kesterite Cu2ZnSnSe4 (I-4): calculated and measured properties

Lattice thermal conductivity at 300 K: calculated: PET-MAD-S 1.6 (machine-learned potential) 5.508 W/(m K); r2SCAN 7.075 W/(m K); PBEsol 7.507 W/(m K); PET-OMAD-S (machine-learned potential) 6.414 W/(m K); PET-OMat-S (machine-learned potential) 5.449 W/(m K) | measured: 3.2 W/(m K) (thermal conductivity); 3.75 W/(m K) (thermal conductivity, at slightly above 300 K, on a pressed powder); 3.3 W/(m K) (thermal conductivity, 300 K)
Formation energy: calculated: r2SCAN -0.475 eV/atom; r2SCAN+SOC -0.472 eV/atom; PET-OMAD-S+D3(BJ) (machine-learned potential) -0.3 eV/atom; GAM -0.285 eV/atom; BLYP+D3 -0.406 eV/atom; PBEsol -0.369 eV/atom; PBE+D3(BJ) -0.258 eV/atom; PBE -0.401 eV/atom; PET-OMAD-S (machine-learned potential) -0.367 eV/atom; rev-vdW-DF2 -0.348 eV/atom; LDA -0.367 eV/atom; PBEsol+D3(BJ) -0.21 eV/atom; HSE06 -0.529 eV/atom; RPBE+D3 -0.39 eV/atom | measured: -391.91 kJ/mol, or -0.50773 eV/atom (formation enthalpy, 298 K, calorimetry from elements); -392 kJ/mol, or -0.5079 eV/atom (formation enthalpy, calorimetry of direct synthesis from the elements)
Lattice constant c: calculated: PBEsol 11.32 Å; PBE 11.53 Å; r2SCAN 11.38 Å | measured: 11.385 Å (powder, XRD); 11.347 Å (tetragonal)